Calculations on SnSiO4 in Cmmm, no. 65 (-1.6% equibiaxial strain in (100)) with HSE06@PBE yield a computed energy gap of 3.93 eV. With GGA-PBE, we obtain for InAlPSb in P3m1, no. 156 a mass density of 4.375 g/cc, an average nearest-neighbor distance of 2.584 Å, a unit cell dimension a of 4.254 Å, a c-axis lattice parameter of 7.134 Å and an average distance from the In site to its 4 nearest neighbors of 2.709 Å. With MACE-MPA-0 (machine-learned potential), we obtain for K2SbNbO6 in Fm-3m, no. 225 (remark: without LO-TO splitting) a highest Γ-point phonon frequency of 800 1/cm. With GGA-PBE, we obtain for MgCdZn2S4 in P3m1, no. 156 a mass density of 3.674 g/cc, an average nearest-neighbor distance of 2.409 Å, a unit cell dimension a of 3.974 Å, a c-axis lattice parameter of 13.08 Å and an average distance from the S site to its 4 nearest neighbors of 2.442 Å. With DFT-LDA, we obtain for Mn2GaAlPb2 in P4mm, no. 99 (remark: doubtful: the result may owe much to the strain of another method's geometry) a magnetization M of 0.92 μB/atom. Calculations on LiAu2 in P-3m1, no. 164 with optB88-vdW yield an incompressibility of 95 GPa. Calculations on 2H delafossite copper aluminum oxide with PBEsol+D3(BJ) yield a volume per atom of 9.8 Å^3/atom. When it is measured, the volume is 9.99 Å³/atom (diffraction). With Stillinger-Weber (force field), we obtain for Zn4SSeTe2 in Cm, no. 8 a volume per atom of 25.0 Å^3/atom. Calculations on SnCl3 in P-31m, no. 162 with rVV10 (remark: doubtful: it includes the strain energy of another functional's geometry) yield a ΔE_f of -1.04 eV atom⁻¹. With SevenNet-l3i5 (machine-learned potential), we obtain for SnGe3Te4 in Pm a ΔE_f of -0.14 eV atom⁻¹. Calculations on KLaSn2O6 in P4/mmm, no. 123 (+0.5% equibiaxial strain in (110)) with PET-OMat-S+D3(BJ) (machine-learned potential) yield a volume per atom of 13.7 Å^3/atom. With GGA-PBEsol, we obtain for MnFePd6 in Fm-3m, no. 225 a magnetization M of 1.08 μB/atom. Calculations on rhombohedral Sb2Se3 in R-3m with PBE+D3(BJ) yield a unit cell dimension a of 4.026 Å, a c-axis lattice parameter of 28.12 Å, a mass density of 6.065 g/cc and an average nearest-neighbor distance of 2.836 Å. As measured, Sb2Se3 (R-3m) has a = 4.02 Å (film, 15 nm, RHEED). As measured, Sb2Se3 (orthorhombic, Pnma) has a density of 5.8 g/cm³. With GGA-PBEsol, we obtain for CoNi3Ge2Si2 in Pm, no. 6 (-1.5% axial strain in the [010] direction) a unit cell dimension a of 5.293 Å, a unit-cell parameter b of 3.229 Å, a c-axis lattice parameter of 5.774 Å, a mass density of 7.344 g/cc, an average nearest-neighbor distance of 2.285 Å and a smallest first-neighbour distance of cobalt of 2.274 Å. Calculations on Fe3GeS4O in P-6m2, no. 187 (+2.4% equibiaxial strain in (0001)) with GGA-PBE yield a magnetization M of 1.30 μB/atom. With PBE+D3(BJ), we obtain for WMo3Se8 in Imm2, no. 44 (+0.8% equibiaxial strain in (010)) a maximum first-shell bond length around tungsten of 2.539 Å and an out-of-plane strain normal to (010) of -0.314 %. Calculations on CaYb in Pmmn, no. 59 (-1.5% axial strain in the [100] direction) with PET-OMat-S (machine-learned potential) (remark: doubtful: it relaxed to a cell whose proportions differ from the given one's by over 8%) yield a strain energy of 0.723 meV/atom and a σ (uniaxial, tension positive) of -0.493 GPa. Calculations on Sc4IrCuAl2 in R-3m (-1% biaxial strain in the (0001) plane) with GGA-PBE yield a volume per atom of 17.9 Å^3/atom. Calculations on tantalum arsenide in P-62m, no. 189 with MACE-MPA-0 (machine-learned potential) yield a volume per atom of 20.0 Å^3/atom. With DFT-LDA, we obtain for Be2YNbSi2 in P-3m1, no. 164 (+2% biaxial strain parallel to (0001), zero out-of-plane strain) a computed energy gap of 0.00 eV. With GGA-PBEsol, we obtain for Al3PAs2 in Imm2, no. 44 a lowest Γ-point phonon frequency excluding acoustic modes (imaginary reported as negative) of 92.18 1/cm, a relative permittivity ε_r (electronic contribution, averaged over directions) of 9.097 and an orientationally averaged refractive index in the long-wavelength limit of 3.016. With bond-order (force field), we obtain for CdZnTe2 in P3m1 a volume per atom of 30.7 Å^3/atom. Calculations on beta-gallium(II) sulfide in P63/mmc, no. 194 with HSE yield a computed energy gap of 2.28 eV. Measurements on it find a band gap of 2.5 eV. Calculations on octalithium stannate in R-3, no. 148 with SevenNet-l3i5+D3(BJ) (machine-learned potential) yield a ΔE_f of -2.00 eV atom⁻¹. With GGA-PBE, we obtain for HfV3Si8 in Amm2, no. 38 (uniaxially strained by +1.5% along [001], zero transverse strain) a computed energy gap of 0.00 eV. With GGA-PBEsol, we obtain for HfTi3N2 in Pmn21, no. 31 (+2.4% equibiaxial strain in (001)) a volume per atom of 13.1 Å^3/atom. Calculations on RbNiVF6 in Imma, no. 74 with PBE+U yield a volume per atom of 15.9 Å^3/atom. With r²SCAN, we obtain for a sheet of zirconium molybdate (biaxially strained in plane by +0.5%) (remark: doubtful) a hole effective mass (harmonic mean over directions) of 5.814 m_0. With GGA-PBE, we obtain for TiTa2V5C4 in P3m1, no. 156 (-4.5% equibiaxial strain in (0001)) an electronic DOS in a window of about ±0.4 eV centered on the Fermi energy of 0.565 states/eV per atom, a strain energy of 82.71 meV/atom and a mean biaxial stress (tension positive) of -26.62 GPa. With MACE-MPA-0+D3(BJ) (machine-learned potential), we obtain for Si3CO8 in C2/m, no. 12 (pressurized to 12 GPa) a volume per atom of 7.5 Å^3/atom. Calculations on zircon-type scandium phosphate (-0.5% equibiaxial strain in (001)) with GGA-PBEsol (remark: without LO-TO splitting) yield a highest Γ-point phonon frequency of 1058 1/cm. With GGA-PBEsol, we obtain for TiVGe2 in Pmmm, no. 47 (pressurized to 1.5 GPa) an electronic DOS in a window of about ±0.2 eV centered on the Fermi energy of 0.709 states/eV per atom.